First-principles data

We ran DFT (PBE) on SnSi₁₁ (tin silicide) (No. 8) and found that its atomic volume is 21.5 Å³/atom.
When ordered Si₀.₅Sn₀.₅ (No. 51) (-1.6% biaxial strain in the (001) plane) is calculated with PET-MAD-S 1.6 (machine-learned potential) (remark: without LO-TO splitting), the highest phonon wavenumber at q = 0 (without LO–TO splitting) is 446 cm⁻¹.
When Mo₃InSe₃ (molybdenum indium selenide) (No. 176) (-3% biaxial strain in the (0001) plane, other dimensions held) is calculated with DFT (PBEsol), the total energy per atom referenced to zero strain is 8.937 meV atom⁻¹ and the mean biaxial stress (tension positive) is -2.159 GPa.
When YLuO3 (P3m1) (+3% biaxial strain in the (0001) plane) is calculated with DFT (PBE), the unit cell dimension a is 3.747 Å, the c-axis length is 5.673 Å, the ρ is 7.510 g/cm3, the average nearest-neighbor distance is 2.295 Å, the shortest center-to-vertex distance in the Lu coordination polyhedron is 2.219 Å and the longest Lu–neighbour distance in the first coordination sphere is 2.222 Å.
When manganese telluride (No. 194) (+1% biaxial strain in the (11-20) plane) is calculated with MACE-MPA-0 (machine-learned potential), the atomic volume is 24.2 Å³/atom. Experiment gives unstrained MnTe (P63/mmc) a volume of 24.89 Å³/atom (diffraction).
When InBN₂ (No. 155) (at 12 GPa) is calculated with rev-vdW-DF2, the unit cell dimension a is 5.064 Å, the c-axis length is 17.96 Å, the ρ is 5.759 g/cm3 and the average nearest-neighbor distance is 1.610 Å.
When Ta₄CN (No. 149) (-0.8% biaxial strain in the (11-20) plane) is calculated with DFT (PBEsol), the unit cell dimension a is 5.293 Å, the c-axis length is 9.746 Å, the ρ is 15.68 g/cm3, the average nearest-neighbor distance is 2.145 Å, the shortest center-to-vertex distance in the Ta coordination polyhedron is 2.143 Å and the longest Ta–neighbour distance in the first coordination sphere is 2.168 Å.
We ran HSE06@PBE on β-silicon nitride (No. 176) (+2.4% uniaxial strain along [0001]) and found that its theoretical electronic band gap is 5.18 eV. When unstrained Si3N4 (amorphous) is measured, the band gap is 5.0 eV (298 K).
We ran DFT (PBE) on InPbSi (P63/mmc) (at 1.5 GPa) and found that its electronic density of states near the Fermi level (within about 0.2 eV) is 0.446 states/eV per atom.
We ran optB88-vdW on 3R-niobium disulfide (No. 160) and found that its atomic volume is 19.6 Å³/atom.
We ran rev-vdW-DF2 on Ta2O5 (Pmmn) (-0.75% biaxial strain in the (100) plane) and found that its directional harmonic mean hole mass ⟨1/m_h*⟩⁻¹ is 2.106 m_e.
We ran GW (G0W0 from PBE) on fluorite calcium fluoride (+2.25% shear strain between [001] and [110]) and found that its theoretical E_g (direct) is 10.90 eV. Measurements on unstrained CaF2 (Fm-3m) find a smallest direct gap of 12.1 eV (far-UV reflectance).